| compound | space group | lab value | functional | result |
|---|---|---|---|---|
| K₄Ru₂OCl₁₀ | I4/mmm | - | r²SCAN+rVV10 | magnetic moment 0.00 μB/atom |
| MnPdGa₄ | I4/mmm | - | r2SCAN meta-GGA | largest atomic moment 2.72 μB; magnetisation 0.00 T; size of the spin polarisation at Fermi level 0.0 %; lead of parallel spins over the best other order -203 meV per magnetic atom |
| ZrOTe | R3̄m | - | r²SCAN+rVV10 | volume 20.3 Å³/atom |
| LaVO3 | Pnma | ordered moment 1.3 μB (distorted perovskite, for V, neutron scattering) | r²SCAN+U | largest atomic moment 1.47 μB; lead of parallel spins over the best other order -24.5 meV per magnetic atom |
| YWO₃N | Cc | - | r²SCAN+rVV10 | density 7.49 g/cm³; energy above competing phases 57 meV/atom; cohesive energy 6.95 eV/atom |
| orthorhombic CsAgCl₂ | - | - | r²SCAN+rVV10 | formation energy -1.52 eV/atom |
| NbOsAs | Pnma | - | DFT (PBE) | formation energy -0.23 eV/atom |
| Ti₂Ni | Cmmm | - | r2SCAN meta-GGA | largest atomic moment 0.31 μB; magnetisation 0.00 T; size of the spin polarisation at Fermi level 0.0 %; lead of parallel spins over the best other order -4 meV per magnetic atom |
| Na₃TaTe₄ | P4̄2₁c | - | DFT (PBE) | density 4.77 g/cm³; cohesive energy 3.25 eV/atom |
| Cr₂WN₄ | Fd3̄m | - | r2SCAN meta-GGA | calculated least direct gap 0.87 eV |
| wurtzite GaN | P6₃mc | density 6.1 g/cm³ (wurtzite, 300 K), cohesive energy 203 kcal/mol, or 4.4 eV per atom (wurtzite) | r2SCAN meta-GGA | density 6.11 g/cm³; energy above competing phases -645 meV/atom; cohesive energy 4.47 eV/atom |
| cubic MgO₂ | - | - | PBE0 | volume 9.4 Å³/atom |